Simulation summary

compound & symmetry & functional & result & experiment \\
\hline
(110) Zr5N2 surface & C2/c, #15 & r2SCAN meta-GGA & surface energy σ 2.03 J/m² & - \\
Zn(C4H6N2)(HPO3) & P21/c, #14 & HSE06 hybrid DFT & calculated E_g^dir 5.71 eV & - \\
Sb2AsTe2 & C2/m, #12 & r2SCAN+D4 & layer exfoliation energy 26.2 meV/Å^2 & - \\
Cd2ZnSe3 & Cc, #9 & r2SCAN+rVV10 & calculated E_g^dir 1.22 eV; calculated band-gap energy (incl. SOC) 1.11 eV & Cd2ZnSe3 (alloy, P63mc): band gap = 1.99 eV (295 K, photoluminescence) \\